DFT results

Task: estimate the PBE+D3(BJ) result for a two-dimensional structure of MoSeTe (R3m) (3 layers) (remark: doubtful: the gap is so narrow that the bands may be inverted).
Answer: hole effective mass m_h* harmonically averaged over directions 1.233 mₑ

Task: estimate the LDA result for a rutile germania(001) slab (P4₂/mnm) (7.2 Å film).
Answer: IP 7.04 eV

Task: estimate the MACE-MPA-0 (machine-learned potential) result for La₄HfZr₂O₁₂ (R-3).
Answer: G_H 68.17 GPa, modulus of elasticity (Hill average) 175.8 GPa, second-order elastic constant C11 280.6 GPa, second-order elastic constant C12 134.1 GPa, second-order elastic constant C13 89.65 GPa and second-order elastic constant C33 149.2 GPa

Task: estimate the GGA-PBE result for a ScSnSe₂I(100) slab (I-4m2) (6.8 Å film).
Answer: surface energy γ 0.26 J m⁻²

Task: estimate the r²SCAN result for the (010) surface of PtNiSi2 (Pmc21) (17.6 Å film).
Answer: surface energy γ 2.21 J m⁻²

Task: estimate the r²SCAN result for Au2P3 (C2/m).
Answer: average bond length from P to its 3 closest atoms 2.244 angstrom

Q: What does vdW-DF2 give for Li4NH (I41/a)?
A: The V/N is 10.2 Å^3/atom.
When Li4NH (I41/a) is measured, the volume is 9.79 Å³/atom (293 K, diffraction).

Q: What does GGA-PBEsol give for InRu (Pm-3m)?
A: The unit-cell edge length a is 3.183 angstrom.